ZrGeO₄ (Cmmm, no. 65), (100)-oriented surface, 9.8 Å film by HSE06@PBE → E_vac − E_CBM 6.5 eV
alpha-GeSe (Pnma, no. 62), nanosheet, 4 layers by rev-vdW-DF2 → ionization potential (IP) 4.7 eV [observed: GeSe (orthorhombic (GeS-type, Pnma)): ionisation energy = 5.47 eV (photoemission)]
Si₄CGe₃ (Pm, no. 6), sulfur-on-carbon substitution (S_C) (site 2 of 2), 1 in 4 by DFT (LDA) → largest on-site spin moment 0.000 μB
monoclinic NaOH, fluorine-on-oxygen substitution (F_O), under +0.75% of biaxial strain in the (010) plane, 12.5% F by HSE06@PBE (remark: doubtful) → calculated largest gap near EF 2.669 eV
SrCaPBr (P4/mmm, no. 123) by DFT-PBEsol → atomic volume 27 Å^3/atom
hafnium niobium sulfide HfNbS₄ (P2/m, no. 10), nanosheet, 4 layers by PBE+D3(BJ) → calculated band gap 0.0 eV
ordered Na₀.₅Li₀.₅TiO₂ (C2/m, no. 12), (010)-oriented surface, 5.8 Å film by MACE-MPA-0 (machine-learned potential) → surface energy σ 1.0 J m⁻²
zincblende AlP, (110)-oriented surface, 9.7 Å film by DFT-PBEsol (remark: doubtful: it includes the strain energy of another functional's geometry) → surface energy σ 1.0 J m⁻²
Ru2FeSn (Fm-3m) by DFT-PBEsol → atomic volume 15 Å^3/atom [observed: volume = 14.91 Å³/atom (diffraction)]
L12 La₃In, (111)-oriented surface, 5.9 Å film by DFT-PBE → surface energy σ 0.7 J m⁻²
CuPt-ordered GaAlAs2 (R3m), (11-20) surface, 6.0 Å film by r2SCAN+rVV10 → ionization potential (IP) 5.5 eV
Ge, neutral germanium interstitial (Geᵢ), 32-atom cell, from the pure elements by SCAN (remark: doubtful: it includes the strain energy of another functional's geometry) → E_form 3.4 eV
IrNi₂Cu intermetallic (Pmmm, no. 47), (110)-oriented surface, 6.4 Å film by DFT (LDA) (remark: doubtful) → WF 5.5 eV
rubidium carbide RbC₈ (P6/mmm, no. 191), (10-10)-oriented surface, 17.1 Å film by MACE-MPA-0 (machine-learned potential) → surface energy σ 2.3 J m⁻²
In3GaSe2S2 (P3m1), neutral In vacancy (site 2 of 3), under +1.5% of biaxial strain in the (0001) plane, 32-atom cell, from the pure elements by vdW-DF-cx (remark: doubtful: it includes the strain energy of another functional's geometry) → E_form 2.5 eV
NbCo₃ intermetallic (P6₃/mmc, no. 194), (0001)-oriented surface, 8.3 Å film by DFT-PBEsol → WF 5.0 eV
SiTeS (I2₁2₁2₁, no. 24) by DFT-PBE → average electron effective mass 0.55 mₑ
TaTiAl8 (P2/m) by PET-OMAD-S (machine-learned potential) → shear modulus (VRH average) 47.03 GPa, aggregate Young's modulus Y (VRH) 121.5 GPa, highest Γ-point phonon frequency of the simulation cell 344.9 cm^-1, formation energy referenced to the R-3m phases of TiAl₄ and TaAl₄ -7.220 meV per atom
cotunnite-type SrH₂, neutral lithium at an interstitial site (Liᵢ), 24-atom cell by r2SCAN+rVV10 (remark: doubtful: the moment doesn't fit the electron count, so bands are partly filled on this k-mesh) → cell spin magnetic moment 0.749 μB, largest on-site spin moment 0.041 μB
ordered Mg₀.₄Zn₀.₆S (R3m, no. 160), (11-20)-oriented surface, 5.8 Å film by DFT-r2SCAN → ionization potential (IP) 6.3 eV
CaZn4Cu (Cmmm) by MACE-MPA-0 (machine-learned potential) → bulk elastic modulus 61 GPa
barium chloride BaCl₂ (Pnma, no. 62), neutral barium vacancy (V_Ba), 24-atom cell, Cl-rich by DFT-PBEsol → E_form 0.9 eV
Ta (Im-3m), (110) surface, 11.6 Å film by DFT-PBEsol → surface energy σ 2.6 J m⁻² [observed: Ta (Im-3m): mean surface energy = 2.5 J/m² (at the melting point)]
nitratine (NaNO3) (R-3c), F substituting for O, 8.33% F by DFT-PBE (remark: doubtful) → calculated largest gap near EF 1.112 eV